[PBEsol] Al₃Ga₃N₅As (P3m1, #156): formation energy = -0.86 eV per atom
[PBEsol] AgPbI₃ (Cmcm, #63): formation energy = -0.54 eV per atom
[BEEF-vdW] Nb₄GaC₂As (P6̄m2, #187): formation energy = -0.61 eV per atom
[PET-OMat-S (machine-learned potential)] Sc₄AuAg₂Cd (R3̄m, #166), under uniaxial strain of +3% in the [0001] direction, other dimensions fixed: ΔE vs. the undeformed cell = 7.565 meV per atom, applied uniaxial stress (σ > 0 for tension) = 3.748 GPa
[GW (G0W0@PBEsol)] InGa3Al2N6 (C222), -1% biaxial strain in the (001) plane: calculated band-gap energy = 2.98 eV
[rev-vdW-DF2] ordered NbMo₀.₅W₀.₅Se₄ (Pm, #6), biaxially strained by -1% in the (001) plane: atomic volume = 20.7 Å³/atom
[LDA] Ga2SeSTe (Cc), +3% shear strain between [010] and [001]: calculated minimum vertical band gap = 1.680 eV
[PBEsol] Ni3AgSn2Sb (Cm), at 16 GPa: D(E) averaged from about 0.2 eV below to about 0.2 eV above E_F = 0.399 states/eV per atom
[HSE06] LaSi4C4 (P-6m2) (remark: doubtful: it includes the strain energy of another functional's geometry): formation energy = 0.24 eV per atom
[PBEsol] RuAl2 (Cmcm): atomic volume = 13.7 Å³/atom
[PBEsol] tetragonal dimolybdenum boride, biaxially strained by -3% in the (100) plane: ΔE vs. the undeformed cell = 38.68 meV per atom, mean in-plane stress (negative in compression) = -17.73 GPa
[r2SCAN+rVV10] TiSnS₂Se₂ (Cm, #8): D(E) averaged from about 0.2 eV below to about 0.2 eV above E_F = 0.197 states/eV per atom
[r²SCAN] 2H delafossite silver aluminate, biaxially strained by +2.4% in the (112̄0) plane: atomic volume = 11.4 Å³/atom; vs measured: unstrained AgAlO2 (P63/mmc): volume = 11.09 Å³/atom (diffraction)
[MEAM (force field)] Fe3Co (Immm), +4.5% biaxial strain in the (010) plane: ΔE vs. the undeformed cell = 47.71 meV per atom, mean in-plane stress (negative in compression) = 13.16 GPa
[TASK] MgGeS₃ (C2/c, #15): effective mass of electrons = 0.73 m_0
[r²SCAN] ordered Al₀.₇₅In₀.₂₅N (Pm3̄m, #221): a-axis length = 4.249 angstrom, theoretical density = 5.451 g/cc, nearest-neighbor distance averaged over all atoms = 2.124 angstrom